{"compound": "rock-salt LaS", "method": "HSEsol", "calculated E_gap [eV]": 0.00, "measured": "band gap = 0 eV (a metal, no gap)"}
{"compound": "CdPdNiIn", "space_group": "F-43m", "method": "LAK", "formation enthalpy [eV atom⁻¹]": -0.19}
{"compound": "intermetallic Cu2Ag2In", "space_group": "Cm", "method": "hybrid DFT (HSE06)", "formation enthalpy [eV atom⁻¹]": -0.01}
{"compound": "intermetallic ScCdGaAl", "space_group": "Pmmm", "method": "hybrid DFT (HSE06)", "polycrystalline transverse sound velocity [km s⁻¹]": 3.128, "Debye temperature (elastic) [K]": 388.9}
{"compound": "intermetallic La2AuAg3", "space_group": "Pmm2", "system": "under 2 GPa pressure", "method": "DFT (r2SCAN)", "remark": "without LO-TO splitting", "ω_max(Γ) [cm⁻¹]": 165}
{"compound": "In2GaAlAs3P", "space_group": "Cm", "system": "(001) plane strained biaxially by -2%", "method": "hybrid DFT (HSE06)", "remark": "without LO-TO splitting", "ω_max(Γ) [cm⁻¹]": 371}
{"compound": "CoNiB2 (cobalt nickel boride)", "space_group": "Amm2", "method": "MACE-MPA-0 (machine-learned potential)", "formation enthalpy [eV atom⁻¹]": -0.29}
{"compound": "Ta2CuRuNi2Ga2", "space_group": "C222", "method": "hybrid DFT (HSE06)", "K0 [GPa]": 206}
{"compound": "Mg3Cd3Se2Te4", "space_group": "P3m1", "system": "+1% biaxial strain in the (0001) plane", "method": "evGW@r2SCAN", "calculated E_gap [eV]": 2.30}
{"compound": "Au2SiSe3", "space_group": "Cmc2_1", "method": "PET-OMAD-S (machine-learned potential)", "remark": "without LO-TO splitting", "ω_max(Γ) [cm⁻¹]": 425}
{"compound": "LiTlO2 (lithium thallium oxide)", "space_group": "P3m1", "method": "DFT (PBEsol)", "remark": "without LO-TO splitting", "ω_max(Γ) [cm⁻¹]": 547}
{"compound": "TiIr2Au", "space_group": "P4/mmm", "system": "on the lattice of TiIr2Cu", "method": "DFT (PBEsol)", "room-temperature resistivity [micro-ohm cm]": 11.9}
{"compound": "intermetallic AuCu", "space_group": "Pm-3m", "method": "MACE-MPA-0 (machine-learned potential)", "average volume per atom [Å³ per atom]": 15.1, "measured": "AuCu (P4/mmm): volume = 14.39 Å³/atom (diffraction)"}
{"compound": "L12 PtNi3", "space_group": "Pm-3m", "method": "DFT (PBEsol)", "net magnetic moment μ [Bohr magnetons per atom]": 0.60, "measured": "saturation moment per atom = 0.415 μB (Cu3Au type, 0 K, ordered state)"}
{"compound": "RuWCN", "space_group": "Pmn2_1", "method": "DFT (PBEsol)", "remark": "without LO-TO splitting", "ω_max(Γ) [cm⁻¹]": 710}
{"compound": "intermetallic MoCo", "space_group": "P4/mmm", "system": "using the MoIr cell parameters", "method": "HSE12s", "calculated E_gap [eV]": 0.00}
{"compound": "MgZn3TeSe3", "space_group": "Pm", "method": "AM05", "formation enthalpy [eV atom⁻¹]": -0.70}
{"compound": "intermetallic LaAuZn2", "space_group": "R3m", "method": "DFT (PBEsol)", "formation enthalpy [eV atom⁻¹]": -0.43}
{"compound": "RuNO2F6", "space_group": "Cmmm", "system": "under 6 GPa pressure", "method": "MS1", "net magnetic moment μ [Bohr magnetons per atom]": 0.30}
{"compound": "SrNaN (strontium sodium nitride)", "space_group": "I4mm", "method": "DFT (LDA)", "average volume per atom [Å³ per atom]": 16.4}
{"compound": "Y2Ni2Ga", "space_group": "Immm", "system": "+0.75% biaxial strain in the (001) plane", "method": "hybrid DFT (HSE06)", "density of states within about 0.2 eV of the Fermi energy [states/eV per atom]": 0.451, "energy relative to the unstrained structure [meV per atom]": 1.156, "mean in-plane normal stress in the tension-positive convention [GPa]": 1.336}
{"compound": "LaSeO3F", "space_group": "P-1", "method": "DFT (PBEsol)", "average volume per atom [Å³ per atom]": 19.1}
{"compound": "NaSr2TlCl6", "space_group": "R3", "method": "DFT (PBEsol)", "remark": "without LO-TO splitting", "ω_max(Γ) [cm⁻¹]": 226}
{"compound": "BiSnSbTe4", "space_group": "R3m", "method": "optPBE-vdW", "CBM effective mass [m_e]": 0.13}
{"compound": "Nb2MoRu9", "space_group": "P-3m1", "method": "HSEsol", "average volume per atom [Å³ per atom]": 13.8}
{"compound": "beta-Ca3N2", "method": "r2SCAN+D4", "average volume per atom [Å³ per atom]": 18.0}
{"compound": "BaSb2O6", "space_group": "P4/mmm", "method": "MS1", "density of states within about 0.2 eV of the Fermi energy [states/eV per atom]": 0.234}
{"compound": "In2ZnZrN4 (indium zinc zirconium nitride)", "space_group": "Pm", "method": "revTPSS", "hole effective mass (harmonic mean over directions) [m_e]": 0.310}
{"compound": "intermetallic Mg3TiIr4", "space_group": "P4/mmm", "method": "hybrid DFT (HSE06)", "density of states within about 0.2 eV of the Fermi energy [states/eV per atom]": 0.282}
{"compound": "Ni3Si (nickel silicide)", "space_group": "I4/mmm", "method": "AM05", "formation enthalpy [eV atom⁻¹]": -0.52, "measured": "Ni3Si (β', cubic, Pm-3m): formation enthalpy = -35.5 kcal/mol"}
{"compound": "B2NP", "space_group": "P-4m2", "system": "(001) plane strained biaxially by +2.4%", "method": "DFT (PBEsol)", "remark": "doubtful: the gap is so narrow that the bands may be inverted", "CBM effective mass [m_e]": 0.26}
{"compound": "Lu2AsBi", "space_group": "R-3m", "system": "using the La2AsBi cell parameters", "method": "MS-PBEl", "density of states within about 0.2 eV of the Fermi energy [states/eV per atom]": 0.139}